Pt2CuAl [Fm-3m, #225] by DFT-PBEsol => DOS within ~0.2 eV of EF 0.467 states/eV per atom, Fermi-surface average of vF 6.173 10⁵ m/s, orientationally averaged unscreened plasma frequency 6.793 eV, (ρλ)_avg over directions 8.314 10⁻¹⁶ Ω m², structural energy difference relative to the I4/mmm form 56.10 meV atom⁻¹
CrB-type YGe, +1.6% biaxial strain in the (001) plane, other dimensions held by HSEsol => DOS within ~0.2 eV of EF 0.385 states/eV per atom, Fermi-surface average of vF 5.796 10⁵ m/s, energy difference ΔE with respect to the unstrained lattice 7.865 meV atom⁻¹, average in-plane stress (σxx + σyy)/2 (tensile > 0) 3.361 GPa
Ga2AlBSb4 [P3m1], +2% biaxial strain in the (0001) plane, other dimensions held by r2SCAN+SOC => DOS within ~0.2 eV of EF 0.038 states/eV per atom, energy difference ΔE with respect to the unstrained lattice 9.082 meV atom⁻¹, average in-plane stress (σxx + σyy)/2 (tensile > 0) 2.638 GPa
InSnSb [P3m1, #156], on the lattice of AuSnSb by SCAN+rVV10 => DOS within ~0.2 eV of EF 0.392 states/eV per atom
NbRu2Pt [P4/mmm, #123] by LAK => DOS within ~0.2 eV of EF 0.713 states/eV per atom, Fermi-surface average of vF 4.848 10⁵ m/s
Hf4RhAu [P4/mmm] by DFT (LDA) => DOS within ~0.2 eV of EF 0.527 states/eV per atom
PdCu4Sb [F-43m, #216], at 4 GPa by DFT (LDA) => DOS within ~0.2 eV of EF 0.372 states/eV per atom
FeAl [Cmcm, #63] by r2SCAN+rVV10 => DOS within ~0.2 eV of EF 0.435 states/eV per atom, Fermi-surface average of vF 4.899 10⁵ m/s, degree of spin polarisation around EF -29.17 %, maximum local spin moment 2.353 μ_B [expt.: FeAl (Pm-3m): ordered moment = 0 μB (for Fe)]
PtPd5 [Cmmm, #65] by DFT-r2SCAN => DOS within ~0.2 eV of EF 1.933 states/eV per atom, shear modulus (VRH average) 45.28 GPa, VRH Young's modulus 126.3 GPa, VRH Poisson's ratio 0.394, longitudinal wave velocity of the polycrystalline aggregate 4.391 km s⁻¹, shear sound speed (polycrystalline) 1.835 km s⁻¹
Cu3AsSe4 [I-42m, #121], +1.5% shear strain between [110] and [001] by DFT-PBEsol => DOS within ~0.2 eV of EF 0.335 states/eV per atom, energy difference ΔE with respect to the unstrained lattice 0.502 meV atom⁻¹, shear stress 0.500 GPa
MoGe [Cmcm, #63], on the lattice of MoSi by DFT-HSE06 => DOS within ~0.2 eV of EF 0.359 states/eV per atom, Fermi-surface average of vF 4.416 10⁵ m/s
Sc2HfN2 [Immm, #71] by DFT-PBEsol => DOS within ~0.2 eV of EF 0.498 states/eV per atom, shear modulus (VRH average) 110.9 GPa, VRH Young's modulus 272.8 GPa, VRH Poisson's ratio 0.229, longitudinal wave velocity of the polycrystalline aggregate 6.617 km s⁻¹, shear sound speed (polycrystalline) 3.921 km s⁻¹
Ge4C [R3m, #160] by DFT-HSE06 => DOS within ~0.2 eV of EF 0.061 states/eV per atom
Ni6Te3Se [R3, #146], on the lattice of Pd6Te3Se by DFT-r2SCAN => DOS within ~0.2 eV of EF 0.546 states/eV per atom
Mo2TiS5Se [Cm, #8], on the lattice of Hf2TiS5Se by DFT-PBEsol => DOS within ~0.2 eV of EF 0.448 states/eV per atom
ScCuAl2 [P4/mmm, #123] by HISS => DOS within ~0.2 eV of EF 0.409 states/eV per atom, Fermi-surface average of vF 7.277 10⁵ m/s, shear modulus (VRH average) 67.21 GPa, VRH Young's modulus 162.6 GPa, elastic constant C11 162.5 GPa, elastic constant C12 58.14 GPa
Ba-I, +3% biaxial strain in the (001) plane, other dimensions held by mBEEF => DOS within ~0.2 eV of EF 1.361 states/eV per atom, Fermi-surface average of vF 3.392 10⁵ m/s, energy difference ΔE with respect to the unstrained lattice 3.939 meV atom⁻¹, average in-plane stress (σxx + σyy)/2 (tensile > 0) 0.461 GPa
PtCoNi2Si2 [P4mm, #99] by DFT-HSE06 (remark: doubtful: a missing or small moment may come from starting with too little spin, or none) => DOS within ~0.2 eV of EF 0.338 states/eV per atom
AlLaSn [P4/nmm, #129] by DFT-HSE06 => DOS within ~0.2 eV of EF 0.538 states/eV per atom
TaWMo2P4 [Amm2, #38] by DFT-r2SCAN => DOS within ~0.2 eV of EF 0.350 states/eV per atom
Ge2Sn4SiC [Amm2, #38], -1.6% uniaxial strain along [100] by DFT-r2SCAN => DOS within ~0.2 eV of EF 0.141 states/eV per atom, energy difference ΔE with respect to the unstrained lattice 1.745 meV atom⁻¹, uniaxial stress (+ tensile, − compressive) -1.292 GPa
Hf2NSe [P63/mmc] by DFT-HSE06 => DOS within ~0.2 eV of EF 0.347 states/eV per atom
ScCu5 [P6/mmm] by WC => DOS within ~0.2 eV of EF 0.588 states/eV per atom
V6Sn2O [P-3m1], on the lattice of Ti6Sn2O by v2-sregTM => DOS within ~0.2 eV of EF 0.793 states/eV per atom